First-principles data

crystal & symmetry & case & theory & remark & result & measured \\
\hline
SrCaSi2N2 & P21/m & - & PET-OMat-S (machine-learned potential) & - & shear modulus (Hill average) 42.54 GPa; Young's modulus (Hill average) 105.0 GPa; highest zone-centre vibration of the computed cell 908.5 cm⁻¹; Poisson's ratio (Hill average) 0.234; longitudinal speed of sound in a polycrystal 5.987 km/s; transverse speed of sound in a polycrystal 3.527 km/s & - \\
cesium manganese hydride Cs3MnH5 & I4/mcm, no. 140 & neutral manganese vacancy defect, 36-atom supercell & HSE06 hybrid DFT & - & calculated widest gap near the Fermi level 1.258 eV; calculated gap between filled and empty levels 0.086 eV; net spin moment of the cell 13 μB; largest spin moment on one atom 3.803 μB & - \\
lanthanum rhodium silicide LaRh6Si4 & P-6m2, no. 187 & arsenic-on-silicon substitution (8-fold site), on 1 of 12 sublattice sites & TM & - & density of states within about 0.4 eV of the Fermi level 0.376 states/eV per atom & - \\
AlB2-type magnesium diboride & P6/mmm, no. 191 & copper-on-magnesium substitution, Cu doping level: 12.5% & SCAN & - & density of states within about 0.4 eV of the Fermi level 0.205 states/eV per atom & - \\
InSn intermetallic & P-6m2, no. 187 & (11-20)-oriented surface, thickness t = 19.4 Å & DFT-LDA & doubtful & density of states within about 0.2 eV of the Fermi level 0.586 states/eV per atom & - \\
IrNi5 intermetallic & Cm, no. 8 & (010)-oriented surface, thickness t = 5.1 Å & r2SCAN meta-GGA & - & net magnetic moment 0.89 μB/atom & - \\
TaNb2Mo3 intermetallic & Cmmm, no. 65 & manganese-on-molybdenum substitution (next to 4 Mo and 4 Nb), on 1 of 12 sublattice sites & r2SCAN meta-GGA & - & lattice constant a 3.208 Å; lattice constant b 4.612 Å; lattice constant c 13.37 Å; mean distance from the doped site to its 8 nearest neighbours 2.752 Å; change in volume per atom -1.062 % & - \\
MgZr2In intermetallic & I4/mmm, no. 139 & (100)-oriented surface, thickness t = 10.9 Å & r2SCAN meta-GGA & - & surface energy 1.47 J/m2 & - \\
alpha-Cu2BaSe2 & - & (001)-oriented surface, thickness t = 10.6 Å & DFT (PBEsol) & - & calculated band gap 0.76 eV & bulk Cu2BaSe2 (Pnma): band gap = 1.63 eV (diffuse reflectance) \\
TlAsSe3 & P2_1, no. 4 & (100)-oriented surface, thickness t = 19.1 Å & HSE06 hybrid DFT & - & calculated band gap 1.42 eV & - \\
CsB3H3 & Fm-3m & neutral H vacancy, 28-atom cell & r2SCAN meta-GGA & - & mean outward shift of the defect site's first shell of neighbours 0.029 Å; largest shift of a host atom 0.029 Å & - \\
Pd2Al intermetallic & Pnma, no. 62 & (001)-oriented surface, thickness t = 7.8 Å & mTASK & - & density of states within about 0.2 eV of the Fermi level 0.310 states/eV per atom & - \\